Calculated properties

Ni6MnBi in R-3m, 2 + 2 superlattice by DFT-r2SCAN → net magnetic moment μ 0.79 Bohr magnetons per atom
MnFePtNi3 in Pmmm, 1 + 1 superlattice by DFT-PBEsol → net magnetic moment μ 1.34 Bohr magnetons per atom
L12 FePt₃ by rVV10 (remark: not the ground state) → net magnetic moment μ 1.10 Bohr magnetons per atom; vs observed: Fe0.25Pt0.75 (alloy, Fm-3m): saturation moment per atom = 0.94 μB (4.2 K, magnetization)
orthorhombic AgRhCo in Pmm2 by TM → net magnetic moment μ 0.89 Bohr magnetons per atom
orthorhombic CrMnO₄ in Cmcm by r2SCAN+rVV10 (remark: not the ground state) → net magnetic moment μ 0.83 Bohr magnetons per atom; vs observed: Mn0.5Cr0.5O2 (alloy, orthorhombically distorted rutile, CaCl2 type, Pnnm): saturation moment per atom = 0.107 μB
monoclinic CrTi₂HfC₂N₂ in Cm, 2:2 superlattice by DFT-r2SCAN → net magnetic moment μ 0.28 Bohr magnetons per atom
tetragonal TaWCo₈Cu₂ in P4̄m2, 2:2 superlattice by DFT-PBEsol → net magnetic moment μ 0.05 Bohr magnetons per atom
rhombohedral Zr₂Mn₂Zn₆CuHg in R3m, 1:1 superlattice by AM05 → net magnetic moment μ 0.25 Bohr magnetons per atom
orthorhombic Fe₄CoIr₇ in Cmmm by HSEsol (remark: not the ground state) → net magnetic moment μ 1.38 Bohr magnetons per atom
Fe3Pd4Ni in I4/mmm by DFT-HSE06 (remark: doubtful: the cells may be in different spin or electronic states, so their differences needn't come from the stated change) → net magnetic moment μ 1.51 Bohr magnetons per atom
Mn₂SSe₂, atomically thin sheet, parallel-stacked bilayer, Se on top of S by HSE12s → net magnetic moment μ 1.60 Bohr magnetons per atom
tetragonal MnFe₃ in P4/mmm by DFT (LDA) → net magnetic moment μ 1.73 Bohr magnetons per atom
Heusler NbCo₂Al by DFT-PBEsol → net magnetic moment μ 0.50 Bohr magnetons per atom; vs observed: saturation moment per atom = 0.338 μB (L2_1)
tetragonal Fe₂Co₄ZnSi in P4/mmm, 1:1 superlattice by HISS → net magnetic moment μ 1.38 Bohr magnetons per atom
Pt2NiGa in I4/mmm by rMGGAC → net magnetic moment μ 0.20 Bohr magnetons per atom
HfFeIr2Co2AlGa in P-4m2, 1 + 1 superlattice by HSEsol → net magnetic moment μ 0.75 Bohr magnetons per atom
tetragonal HfFeIr₂Co₂Ga₂ in P4̄m2 by BLYP → net magnetic moment μ 0.49 Bohr magnetons per atom
tetragonal Zr₂Mn₂Co₂SnPb in P4̄m2, 1:1 superlattice by PBEsol+SOC (remark: not the ground state; doubtful: the cells may be in different spin or electronic states, so their differences needn't come from the stated change) → net magnetic moment μ 0.98 Bohr magnetons per atom
tetragonal Fe₄Co₂SiGe in P4̄m2, 1:1 superlattice by WC → net magnetic moment μ 1.24 Bohr magnetons per atom
MnCoSi in Pnma by DFT-PBEsol → net magnetic moment μ 1.07 Bohr magnetons per atom
cubic MnCo₂ in Fd3̄m by DFT-PBEsol → net magnetic moment μ 2.22 Bohr magnetons per atom
monoclinic Au₂MnRhS₄ in P2/c, 2:2 superlattice by optPBE-vdW → net magnetic moment μ 0.25 Bohr magnetons per atom
Ta5VAu2 in P-4m2 by DFT-r2SCAN → net magnetic moment μ 0.27 Bohr magnetons per atom
CsTmO2 in R-3m by PBEsol+U → net magnetic moment μ 0.50 Bohr magnetons per atom
tetragonal Fe₂Pt₃Co in P4/mmm by DFT-r2SCAN → net magnetic moment μ 1.59 Bohr magnetons per atom
tetragonal MnCo₂Sn in P4/mmm by vdW-DF2 → net magnetic moment μ 1.25 Bohr magnetons per atom; vs observed: MnCo2Sn (L21): saturation moment per atom = 1.27 μB (spontaneous magnetisation at 4.2 or 5 K)
trigonal MnSeS in P3m1, 1:1 superlattice by r2SCAN+rVV10 → net magnetic moment μ 1.00 Bohr magnetons per atom
hexagonal Gd₂Ni₂SnGe in P6̄m2, 1:1 superlattice by DFT-PBEsol → net magnetic moment μ 2.35 Bohr magnetons per atom
tetragonal ScHfRuCo in P4mm by DFT-PBEsol → net magnetic moment μ 0.05 Bohr magnetons per atom
tetragonal DyVO₄ in I4₁/amd by PBEsol+SOC → net magnetic moment μ 0.82 Bohr magnetons per atom
monoclinic RbGdSeS in P2/m by MGGAC → net magnetic moment μ 1.75 Bohr magnetons per atom
tetragonal VSnO₄ in P4̄2₁m, 2:2 superlattice by optB86b-vdW+SOC → net magnetic moment μ 0.17 Bohr magnetons per atom